tungsten molybdenum carbide WMo₅C₆ (space group Amm2, no. 38), under uniaxial strain of -1% in the [001] direction by PBEsol => density of states within about 0.4 eV of the Fermi level 0.211 states/eV per atom, energy relative to the unstrained cell 1.850 meV/atom, uniaxial stress, positive in tension -5.828 GPa
In3PAs2 (space group C2221) by PBEsol+D3(BJ) => theoretical band gap 0.00 eV [lab value: In3PAs2 (alloy, F-43m): band gap 0.7 eV (0 K, transmission edge and photoluminescence)]
tin titanium oxide SnTiO₃ (space group Amm2, no. 38), at 10 GPa by PBEsol (remark: doubtful) => shortest distance from Sn to its first shell of neighbours 2.206 Å
titanium chromium nitride Ti₂CrN₃ (space group C2/c, no. 15) by MACE-MPA-0 (machine-learned potential) => energy of formation -1.33 eV per atom